Calculated properties

LAK gives TiRuCu2 (P4/mmm) a N(E) within ~0.2 eV of E$_F$ of 0.240 states/eV per atom and a ⟨v$_F$⟩ of 3.322 10⁵ m/s.

rev-vdW-DF2 gives 1T-HfS2 (P-3m1) (+0.5% biaxial strain in the (0001) plane) (remark: without LO-TO splitting) a highest optical phonon frequency at Γ of 323 cm⁻¹. As measured, unstrained HfS2 (P-3m1) has a highest zone-centre phonon of 338 cm⁻¹ (Raman at room temperature).

HSE06 predicts that Y2PtIn (P4/mmm) (remark: doubtful) has a ⟨v$_F$⟩ of 6.081 10⁵ m/s.

PBEsol predicts that CaMgPd$_2$Si$_2$ (P$\bar{3}$m1, No. 164) has an E$_{form}$ of -0.70 eV atom⁻¹.

BEEF-vdW gives Al$_4$CN$_2$O (I$\bar{4}$2m, No. 121) a computed energy band gap of 2.18 eV.

PBEsol+SOC predicts that ScPtPd$_2$ (P4/mmm, No. 123) (under an applied pressure of 10 GPa) has a N(E) within ~0.2 eV of E$_F$ of 0.753 states/eV per atom.

PBEsol predicts that RbNaTeI$_6$ (P312, No. 149) has an elastic constant C$_{33}$ of 5.95 GPa and an elastic constant C$_{44}$ of 3.95 GPa.

r2SCAN+rVV10+SOC gives Sr$_2$Zn$_2$BiSbF$_2$ (P4mm, No. 99) an E$_{form}$ of -1.93 eV atom⁻¹.

TM predicts that CsCdSb (P63/mmc) has a direction-averaged hole mass m$_h$ (harmonic mean) of 0.060 m_e.

RS-DDH gives ScInAlN$_3$ (P3m1, No. 156) a computed minimum vertical band gap of 3.299 eV.

HSE06+D3(BJ) gives calcium thioaluminate (CaAl$_2$S$_4$) (R$\bar{3}$m, No. 166) a computed minimum vertical band gap of 2.858 eV, a direction-averaged hole mass m$_h$ (harmonic mean) of 0.777 m_e, a G$_{VRH}$ of 23.40 GPa, a Hill-averaged Young's modulus of 60.14 GPa, an elastic constant C$_{11}$ of 103.2 GPa and an elastic constant C$_{12}$ of 42.06 GPa. When CaAl2S4 (Fddd) is measured, the band gap is 4.63 eV (single crystal, 300 K, optical energy gap).

WC gives Li$_2$PbSe$_2$ (P$\bar{3}$m1, No. 164) a computed minimum vertical band gap of 1.422 eV.

vdW-DF-cx gives WNbGeSi$_3$ (P4/mmm, No. 123) a N(E) within ~0.4 eV of E$_F$ of 0.257 states/eV per atom.

rVV10+SOC predicts that MnFeSe$_2$ (P$\bar{4}$m2, No. 115) has a maximum on-site orbital magnetic moment (absolute value) of 0.053 μB.

LDA gives ringwoodite (magnesium orthosilicate) (+3% [111] uniaxial strain) a computed minimum vertical band gap of 5.046 eV. In experiments on unstrained Mg2SiO4 (forsterite, olivine, Pnma), the band gap is 8.8 eV (approximate).

AM05 predicts that BaSnSeO6 (P312) has an average electron effective mass of 0.52 m_e.

HSE06 predicts that magnesium hexafluorostannate (MgSnF$_6$) (Fm$\bar{3}$m, No. 225) (under an applied pressure of 16 GPa) has a computed energy band gap of 8.55 eV.

MACE-MPA-0+D3(BJ) (machine-learned potential) predicts that In$_4$AlN$_5$ (I$\bar{4}$m2, No. 119) has an E$_{form}$ of -0.30 eV atom⁻¹.

HSE06 predicts that Cs$_3$H$_2$F (Immm, No. 71) (under an applied pressure of 1.5 GPa) has a computed energy band gap of 3.77 eV.

MS0 gives cubic perovskite BaMoO3 (Pm-3m) a N(E) within ~0.4 eV of E$_F$ of 0.400 states/eV per atom.

HSE06 predicts that Zr$_2$N$_2$S (I4/mmm, No. 139) has an E$_{form}$ of -1.68 eV atom⁻¹.

PBEsol gives BaScCuTe$_3$ (Cmcm, No. 63) an E$_{form}$ of -1.17 eV atom⁻¹.

PBEsol+SOC predicts that AgPbAlTe$_3$ (Cm, No. 8) (in the AgCdAlTe$_3$ lattice) has a computed minimum vertical band gap of 0.826 eV.

SCAN+rVV10 predicts that antiperovskite Lu3AlC (Pm-3m) has a N(E) within ~0.2 eV of E$_F$ of 0.131 states/eV per atom.